HSE06 predicts that InAl3PSb3 (space group #25) has a calculated largest energy gap near the Fermi level of 1.117 eV and a calculated occupied-unoccupied gap of 1.117 eV.

PBEsol+D3(BJ) predicts that a two-dimensional crystal of InAsS3 has a calculated largest energy gap near the Fermi level of 1.040 eV and a calculated occupied-unoccupied gap of 1.040 eV.

HSEsol gives HgZn3S4 (space group Pm) a calculated largest energy gap near the Fermi level of 2.178 eV and a calculated occupied-unoccupied gap of 2.178 eV.

As measured, undoped PbSe0.5Te0.5 (alloy, Fm-3m) has a band gap of 0.3 eV (300 K, optical gap). HSE06 gives the point defect In_Pb (site 2 of 2) in Pb2SeTe (space group #12) (1 in 18) (remark: doubtful: the cells may differ in a second way, such as a distortion that only some of them made, so their differences needn't come from the stated change) a calculated largest energy gap near the Fermi level of 0.259 eV.

HSE06 predicts that the point defect As_Se in Mg3CdSe4 (space group #215) (1 in 16) has a calculated largest energy gap near the Fermi level of 2.152 eV.

vdW-DF3-opt1 predicts that In substituting for Bi in Bi2O2Se (space group I4/mmm) (1 in 10) has a calculated largest energy gap near the Fermi level of 0.703 eV and a calculated occupied-unoccupied gap of 0.703 eV.

TASK predicts that Ge (space group #164) has a calculated largest energy gap near the Fermi level of 0.451 eV and a calculated occupied-unoccupied gap of 0.451 eV.

HSE06 gives a two-dimensional crystal of PtS2 a calculated largest energy gap near the Fermi level of 2.774 eV and a calculated occupied-unoccupied gap of 2.774 eV.

LDA predicts that Zn8SSe7 (space group #1) has a calculated largest energy gap near the Fermi level of 1.194 eV and a calculated occupied-unoccupied gap of 1.194 eV.

r2SCAN+rVV10 predicts that the point defect Cu_i^× in Sc3GaAl4N8 (space group #8) (32-atom cell) has a calculated largest energy gap near the Fermi level of 2.335 eV and a calculated occupied-unoccupied gap of 0.000 eV.

Experiment gives SiO2 (phase not stated) a band gap of 9.0 eV (300 K). DD-PBE0 predicts that SiO2 (space group #19) has a calculated largest energy gap near the Fermi level of 10.41 eV and a calculated occupied-unoccupied gap of 10.41 eV.

r2SCAN+rVV10 predicts that Cd7ZnTe8 (space group #156) has a calculated largest energy gap near the Fermi level of 1.188 eV and a calculated occupied-unoccupied gap of 1.188 eV.